Calculated properties

| crystal | symmetry | system | functional | remark | result | lab value |
|---|---|---|---|---|---|---|
| CsDyHgTe3 | Cmcm | - | HSE06+D3 | 4f moments left out | magnetization M 0.00 μ_B/atom | - |
| Ra4ZrRu3O12 | R-3m | - | r2SCAN | - | incompressibility 127 GPa | - |
| Hf10In3Sb3 | Fmm2 | - | r²SCAN+rVV10 | - | incompressibility 125 GPa | - |
| MgAl2SiN4 | I-42m | - | r2SCAN | - | donor level depth EC − ED (hydrogenic model) 95.2 meV; effective donor Bohr radius aD 9.3 angstrom; effective static dielectric constant seen by a point charge 8.1 | - |
| CdI2-type SiS2 | P-3m1 | - | rev-vdW-DF2 | - | ΔEf -0.61 eV atom⁻¹ | SiS2 (Ibam): formation enthalpy -250.6 kJ/mol, or -0.8658 eV/atom (298 K) |
| Ni3B | Pnma | chlorine at an interstitial site (Cl_i) | r2SCAN | with one B atom pushed out of its site | relaxation volume Ω_rel of an interstitial chlorine atom 17.5 Å³ | - |
| La2ICl5 | Cm | - | r²SCAN+rVV10 | - | magnetization M 0.00 μ_B/atom | - |
| YVO3 | Pnma | - | r²SCAN+rVV10 | the magnetic order is undecided | maximum magnetic moment on an individual atom 1.50 μB | ordered moment 1.72 μB (low-temperature perovskite phase (below 75 K), single crystal, for V, neutron diffraction magnetic refinement) |
| Hf3GeC2 | P63/mmc | - | r2SCAN | - | theoretical density 11.88 g/cm3; ΔE vs. competing phases -8 meV/atom; E_coh per atom 7.40 eV atom⁻¹; N(EF) 0.25 per eV per atom | - |
| Ti2In3 | P4/m | - | PBEsol | - | modulus of rigidity (G) 55 GPa; elastic modulus 138 GPa | - |
| In4Se3S2 | C2/m | - | r²SCAN+rVV10 | - | incompressibility 22 GPa | - |
| SrGeO3 | P21/c | - | DD-r²SCANH with spin-orbit coupling | - | calculated energy gap 6.90 eV | SrGeO3 (cubic perovskite, Pm-3m): band gap 2.7 eV |